{"compound": "CdGeP₂ chalcopyrite", "system": "-1.5% uniaxial strain along [100]", "method": "DFT-r2SCAN", "lattice parameter c [Å]": 10.90, "theoretical density [g/cc]": 4.585, "mean nearest-neighbour distance [Å]": 2.389, "d_min(Cd–first shell) [Å]": 2.558, "maximum first-shell bond length around cadmium [Å]": 2.560, "mean transverse normal strain [%]": 0.525, "experiment": "unstrained CdGeP2 (chalcopyrite, I-42d): a = 5.74, c = 10.776 Å (298 K), density = 4.48 g/cm³"}
{"compound": "HgZn", "space_group": "P4/mmm", "method": "DFT-r2SCAN", "remark": "doubtful", "mean magnitude of the group velocity on the Fermi surface [10⁵ m/s]": 14.37}
{"compound": "Pb₂ZrNbO₆", "space_group": "Pmm2", "method": "SevenNet-l3i5 (machine-learned potential)", "volume [Å³/atom]": 14.6}
{"compound": "Sr₂ZrRuO₆", "space_group": "C2/m", "system": "+2% uniaxial strain along [100]", "method": "MACE-MPA-0 (machine-learned potential)", "E_strain [meV atom⁻¹]": 2.702, "longitudinal stress in uniaxial tension (+) or compression (−) [GPa]": 3.228}
{"compound": "SiGe", "space_group": "Cm", "method": "MACE-MPA-0 (machine-learned potential)", "volume [Å³/atom]": 21.7}
{"compound": "Cu₄InGa₃O₈", "space_group": "P-3m1", "system": "+2% biaxial strain in the (10-10) plane", "method": "DFT-PBEsol", "remark": "doubtful", "hole effective mass mh* harmonically averaged over directions [m0]": 1.806}
{"compound": "MgZnCl₄", "space_group": "Cmmm", "method": "DFT-PBE", "lowest zone-center optical phonon frequency (negative if imaginary) [cm^-1]": 27.00, "ε∞ (isotropic average)": 3.389}
{"compound": "Na₂Ga₂Se₃Te", "space_group": "P3m1", "system": "on the lattice of In2Ga2Se3Te", "method": "PBE+D3(BJ)", "N(E) within ~0.2 eV of EF [states/eV per atom]": 0.832}
{"compound": "CrFeO₃", "space_group": "R-3", "method": "PBE+U", "E_form [eV per atom]": -2.03}
{"compound": "Mn₃GaN", "space_group": "Pm-3m", "method": "RPBE", "theoretical energy gap [eV]": 0.00}
{"compound": "ZrTiS₄", "space_group": "P-4m2", "method": "DFT-PBEsol", "remark": "doubtful: the gap is so narrow that the bands may be inverted", "effective mass of electrons [m0]": 0.10}
{"compound": "CrAlCl₆", "space_group": "R3", "method": "rev-vdW-DF2", "net magnetization [μB/atom]": 0.38}
{"compound": "alpha-Si₃N₄", "system": "+3% biaxial strain in the (0001) plane", "method": "DFT (LDA)", "volume [Å³/atom]": 10.8, "experiment": "unstrained Si3N4 (P31c): volume = 10.49 Å³/atom (diffraction)"}
{"compound": "FePd", "space_group": "R-3m", "method": "LDA (VWN)", "N(E) within ~0.2 eV of EF [states/eV per atom]": 0.935, "mean magnitude of the group velocity on the Fermi surface [10⁵ m/s]": 3.637, "spin polarisation near the Fermi level [%]": -68.94, "maximum atom-resolved spin moment [μB]": 2.918, "experiment": "FePd (CuAu type, P4/mmm): ordered moment = 2.9 μB (for Fe, ordered state)"}
{"compound": "Fe₂Co₃Ni₃", "space_group": "Pmmm", "system": "+4.5% biaxial strain in the (001) plane, other dimensions held", "method": "DFT-PBE", "net magnetization [μB/atom]": 1.52}
{"compound": "Ti₂Ni₂AlP", "space_group": "R3m", "method": "PET-OMat-S (machine-learned potential)", "volume [Å³/atom]": 14.7}